DFT results

## Pb2Ge2Se3Te3 (Cm), +3% biaxial strain in the (001) plane
rVV10 results
atomic volume: 30.0 Å³ per atom

## In2MgPSb (P6_3mc, No. 186)
LAK results
remark: doubtful: it includes the strain energy of another functional's geometry
formation energy per atom: -0.23 eV atom⁻¹

## CdS4Sc2 (P1, No. 1)
MACE-MPA-0 (machine-learned potential) results
polycrystalline transverse sound velocity: 1.953 km s⁻¹
elastic Debye temperature θ_D: 216.0 K

## vanadium(II) sulfide (Cmcm, No. 63)
DFT-PBEsol results
atomic volume: 12.9 Å³ per atom
measured: VS (P63/mmc): volume 14.21 Å³/atom (diffraction)

## ordered Al0.5In0.5N (P3m1, No. 156)
GW (G0W0@PBE) results
calculated lowest direct bandgap: 1.803 eV
measured: Al0.5In0.5N (alloy, wurtzite, P63mc): optical gap 2.56 eV (film, sputtered on sapphire, degenerate n-type 10^20-10^21 cm-3, Burstein-Moss shifted)

## HfO3Zn (R3c, No. 161)
DFT-PBEsol results
conduction-band effective mass: 0.39 mₑ

## Cr3Mn3O8 (R-3m, No. 166)
DFT-PBEsol results
remark: not the ground state; doubtful: it includes the strain energy of another functional's geometry
formation energy per atom: -1.92 eV atom⁻¹

## HfReSe4 (P2/m, No. 10)
DFT (LDA) results
electronic density of states near the Fermi level (within about 0.2 eV): 0.532 states/eV per atom

## ordered AlP0.5Sb0.5 (P3m1, No. 156)
DFT (LDA) results
atomic volume: 23.9 Å³ per atom

## CuSn3Zr5 (P6_3/mcm, No. 193), uniaxial strain ε = -3% along [11-20]
DFT-PBEsol results
electronic density of states near the Fermi level (within about 0.4 eV): 0.747 states/eV per atom
strain energy: 12.61 meV/atom
uniaxial normal stress (compression negative): -6.462 GPa

## cubic nickel monoxide
DFT-PBEsol results
remark: not the ground state
electronic density of states near the Fermi level (within about 0.2 eV): 0.740 states/eV per atom
mean Fermi velocity ⟨v_F⟩: 3.061 10⁵ m/s
near-E_F spin polarization: -7.22 %
largest local spin magnetic moment μ_spin: 1.322 μ_B
measured: ordered moment 1.9 μB (rhombohedrally distorted rocksalt, antiferromagnetic, for Ni, 7.7 K, neutron powder diffraction)

## HfZr4O10 (R-3m), at 6 GPa
DFT-PBE results
directional harmonic mean hole mass ⟨1/m_h*⟩⁻¹: 0.716 mₑ

## cubic BaTiO3 (Pm-3m), -1% biaxial strain in the (111) plane
DFT-PBE results
atomic volume: 12.9 Å³ per atom
measured: unstrained BaTiO3 (Pm-3m): volume 12.86 Å³/atom (diffraction)

## Nb2P3Ta (Amm2, No. 38)
PET-OMat-S (machine-learned potential) results
B_0: 191 GPa

## Y2ScGaN4 (I4/mmm)
DFT-PBE results
formation energy per atom: -1.15 eV atom⁻¹

## S2Se2VW (P3m1, No. 156), +1% (0001) biaxial strain
PBE+rVV10L results
magnetic moment per atom: 0.14 Bohr magnetons per atom

## shcherbinaite (vanadia), at 0.5 GPa
r2SCAN+D3(BJ)-ATM results
atomic volume: 12.4 Å³ per atom
measured: V2O5 (Pmmn) at ambient pressure: volume 12.65 Å³/atom (diffraction)

## SSeZr (P3m1, No. 156)
PBE+D3(BJ) results
formation energy per atom: -1.51 eV atom⁻¹

## AlCoMnNb (F-43m, No. 216)
DFT (LDA) results
atomic volume: 12.4 Å³ per atom

## Be3MgO4 (I-42m, No. 121), under biaxial strain of -1.5% in the (100) plane, other dimensions fixed
PBE0 results
calculated E_gap: 8.70 eV

## ordered Ga0.75Al0.25Sb (Cm, No. 8)
HSE06@PBE results
calculated E_gap: 0.86 eV

## MnP2V (Pmn2_1, No. 31), uniaxial strain ε = -3% along [100]
DFT (r2SCAN) results
electronic density of states near the Fermi level (within about 0.2 eV): 0.722 states/eV per atom

## ScYSi2O7 (C2)
DFT (r2SCAN) results
conduction-band effective mass: 1.92 mₑ

## CdNi2O4 (Fd-3m, No. 227), at the lattice parameters of ZnNi2O4
DFT-PBEsol results
remark: doubtful: the average over energy may be far from the value at the Fermi level itself, and can even change the other way
electronic density of states near the Fermi level (within about 0.4 eV): 0.533 states/eV per atom
near-E_F spin polarization: 73.27 %